First-principles data

1T-TiSe2 (P-3m1)
functional: PBE+D3
isotropic shear modulus: 30.4 GPa
isotropic Young's modulus: 74.1 GPa
orientation-averaged Poisson's ratio: 0.219
elastic stiffness c11: 118 GPa
elastic stiffness c12: 25.9 GPa
elastic stiffness c13: 18.8 GPa
measured: C11 = 120 GPa (trigonal, single crystal, inelastic neutron scattering), C12 = 42 GPa

terbium phosphate (I41/amd, no. 141)
functional: r²SCAN
ε(0): 8.7
measured: static permittivity = 8.5 (ceramic, microwave frequency)

SnP2S6 (R3)
functional: MS2
lattice parameter a: 6.078 Å
length of lattice vector c: 20.893 Å
measured: a = 5.999, c = 19.424 Å (layered rhombohedral R3, hexagonal setting)

K2NiF4-type strontium orthotitanate
functional: r²SCAN+rVV10
E_form: -3.42 eV atom⁻¹
measured: formation enthalpy = -3.3868 eV/atom (298 K)